| Formula | Symmetry | System | Functional | Remark | Result | experiment |
|---|---|---|---|---|---|---|
| thallium gallium telluride (TlGaTe2) | I4/mcm | -4.5% uniaxial strain along [001] | PBEsol | without LO-TO splitting | highest Γ-point phonon frequency 227 cm⁻¹ | - |
| CdHgSSe | P3m1 | - | WC | - | V/N 26.7 Å^3/atom | - |
| InSb2Ga3N6 | P31m | - | PET-OMat-S (machine-learned potential) | - | lowest zone-center optical phonon frequency (negative if imaginary) 76.00 cm⁻¹ | - |
| CuSe | P4/nmm | - | PBE+D3(BJ) | - | density of states N(E) averaged over approximately EF ± 0.2 eV 0.680 states/eV per atom; average band velocity magnitude at EF 4.461 10⁵ m/s; energy relative to the P63/mmc phase 25.15 meV atom⁻¹ | - |
| intermetallic Fe2PtNi | P2/m | - | LDA | - | ΔEf -0.02 eV per atom | - |
| Cd2AsH | P4/mmm | - | PW91 | - | calculated energy band gap 0.00 eV | - |
| PbAlGeH | P3m1 | +3% uniaxial strain along [0001] | r2SCAN | - | calculated energy band gap 0.00 eV | - |
| cadmium tin oxide (CdSnO3) | R32 | +1.5% biaxial strain in the (0001) plane | r2SCAN | - | lowest zone-center optical phonon frequency (negative if imaginary) 78.24 cm⁻¹ | - |
| alpha-V2O5 | Pmmn | +1% biaxial strain in the (100) plane | PBEsol | - | lattice constant a 3.520 Å; b 11.65 Å; unit cell dimension c 4.378 Å; calculated density 3.366 g/cm³; avg. NN distance rNN 1.691 Å; shortest O–neighbor distance in the first coordination shell 1.583 Å | V2O5 (alpha, orthorhombic layered, Pmmn): a = 11.512, b = 4.371, c = 3.564 Å (Pmnm setting, X-ray diffraction, on the paper's own axes); unstrained V2O5 (Pmmn): density = 3.352 g/cm³ (295.8 K) |
| NbSF2 | P4/mmm | - | PBEsol | - | V/N 19.2 Å^3/atom | - |
| GaAl2N2As | Cm | - | PBE+D3(BJ) | doubtful: it includes the strain energy of another functional's geometry | ΔEf -0.61 eV per atom | - |
| ordered Cs0.5K0.5F | R-3m | on the lattice of CsAgF2 | PBE | - | calculated energy band gap 6.16 eV | - |
| CdZn3Se2Te2 | Pm | - | PBEsol | - | conduction-band effective mass 0.07 m_0 | - |
| MoSTe | R3m | - | PET-OMAD-S+D3(BJ) (machine-learned potential) | - | lowest zone-center optical phonon frequency (negative if imaginary) 170.6 cm⁻¹ | - |
| MoReS2Te2 | P-6m2 | - | PBE+D3(BJ) | - | lattice constant a 3.244 Å; unit cell dimension c 12.96 Å; calculated density 8.453 g/cm³; avg. NN distance rNN 2.563 Å | - |
| corundum-type Ga2O3 | - | at 3 GPa | SevenNet-l3i5+D3(BJ) (machine-learned potential) | - | V/N 9.8 Å^3/atom | Ga2O3 (C2/m) at ambient pressure: volume = 10.44 Å³/atom (273 K, diffraction) |